Computed values

We ran GGA-PBEsol on rock-salt SnS in Fm-3m (+1% biaxial strain in the (001) plane) and found that its volume is 24 Å3/atom. When unstrained SnS (Fm-3m) is measured, the volume is 24.39 Å³/atom (diffraction).
We ran rigid-ion Morse (force field) on Ca2ZrSnO6 in I4/m and found that its volume is 13 Å3/atom.
When W3MoSe12 in P4 (at 1 GPa) is calculated with PET-MAD-S 1.6+D3(BJ) (machine-learned potential), the volume is 26 Å3/atom.
We ran LDA on α-NaFeO2-type SrHfN2 in R-3m and found that its volume is 14 Å3/atom.
When ordered In0.8Ga0.2P0.4As0.6 in R3m is calculated with MACE-MPA-0 (machine-learned potential), the volume is 27 Å3/atom.
When ordered WVS2.5Te1.5 in Cm ((100)-plane biaxial strain: +1.2%) is calculated with PBE+D3(BJ), the volume is 20 Å3/atom.
We ran CHGNet 0.3.0 (machine-learned potential) on ordered Cd0.25Zn0.75S0.5Te0.5 in P-4m2 ((001)-plane biaxial strain: -1.6%) (remark: doubtful: it relaxed to a cell whose proportions differ from the given one's by over 8%) and found that its volume is 26 Å3/atom.
When rutile TiO2 (at 6 GPa) is calculated with GFN1-xTB (tight binding), the volume is 9 Å3/atom. Measurements on TiO2 (P42/mnm) at ambient pressure find a volume of 10.39 Å³/atom (diffraction).
We ran RPBE on ordered Si0.5Ge0.5 in P-3m1 and found that its volume is 23 Å3/atom.
When wurtzite MgO (under uniaxial strain of -1.6% in the [1-100] direction) is calculated with rigid-ion Morse (force field), the volume is 12 Å3/atom. When unstrained MgO (Fm-3m) is measured, the volume is 9.33 Å³/atom (diffraction).
We ran GGA-PBEsol on ordered Ta0.5Nb0.5MoIr2Si2 in Pm ((001)-plane biaxial strain: -1.6%) and found that its volume is 14 Å3/atom.
We ran GGA-PBEsol on Co3Pd in P-3m1 (-1.5% uniaxial strain along [0001]) and found that its volume is 12 Å3/atom.
We ran PBE+U on trigonal K1.5Na0.5CrO4 and found that its volume is 17 Å3/atom. Experiment gives K1.5Na0.5CrO4 (P-3m1) a volume of 15.97 Å³/atom (diffraction).
When ordered Al0.5In0.5N in C2/m is calculated with SevenNet-0 (machine-learned potential), the volume is 11 Å3/atom.
We ran GGA-PBEsol on InGa2Bi3 in P3m1 ((0001)-plane biaxial strain: +1.6%) and found that its volume is 34 Å3/atom.
We ran rigid-ion Morse (force field) on ordered Ge0.25Si0.75O2 in Immm ((001)-plane biaxial strain: -1.5%) and found that its volume is 8 Å3/atom.
When MnNiAl2 in P4/mmm is calculated with LDA, the volume is 12 Å3/atom.
When D022 TaAl3 (under uniaxial strain of -2% in the [110] direction) is calculated with GGA-PBEsol, the volume is 15 Å3/atom. In the lab, unstrained TaAl3 (I4/mmm) shows a volume of 15.75 Å³/atom (293 K, diffraction).
When CaGa4O7 in C2/c (+1% biaxial strain in the (001) plane) is calculated with GGA-PBE, the volume is 14 Å3/atom. As measured, unstrained CaGa4O7 (C2/c) has a volume of 13.36 Å³/atom (diffraction).
When ordered SrHf0.5Ti0.5O3 in Amm2 ((001)-plane biaxial strain: +1%) is calculated with SevenNet-0 (machine-learned potential), the volume is 14 Å3/atom.
We ran GGA-PBEsol on Ti4C3N in R-3m and found that its volume is 10 Å3/atom.
We ran GGA-PBE on Cr2CoB in I-4 and found that its volume is 10 Å3/atom.
We ran PBE+U on K4Mn2O5 in P21/c and found that its volume is 18 Å3/atom.
We ran MACE-MPA-0 (machine-learned potential) on FeCo4 in I4/mmm and found that its volume is 11 Å3/atom.
When Cd2HgSe3 in P3m1 is calculated with Stillinger-Weber (force field), the volume is 28 Å3/atom.
When cubic K2SnCl6 in Fm-3m is calculated with MACE-MPA-0 (machine-learned potential), the volume is 30 Å3/atom. Measurements on it find a volume of 27.45 Å³/atom (diffraction).
We ran PBE+D3(BJ) on In2PBr in Pmn21 (under uniaxial strain of +1.5% in the [100] direction) and found that its volume is 30 Å3/atom.
When TiWO5 in Pmn21 (at 5 GPa) is calculated with PET-MAD-S 1.6 (machine-learned potential), the volume is 13 Å3/atom.
When NiAuSn6Bi2 in C2 (-2.25% biaxial strain in the (010) plane) is calculated with GGA-PBEsol, the volume is 24 Å3/atom.
We ran EAM (force field) on Co5Pd2 in C2/m and found that its volume is 12 Å3/atom.
When NiSi in Pmmn ((001)-plane biaxial strain: -0.75%) is calculated with GGA-PBE, the volume is 12 Å3/atom. Measurements on unstrained NiSi (Pnma) find a volume of 12.15 Å³/atom (diffraction).
We ran PET-OMAD-S (machine-learned potential) on CsCl-type ScAl ((001)-plane biaxial strain: -2.4%) and found that its volume is 19 Å3/atom.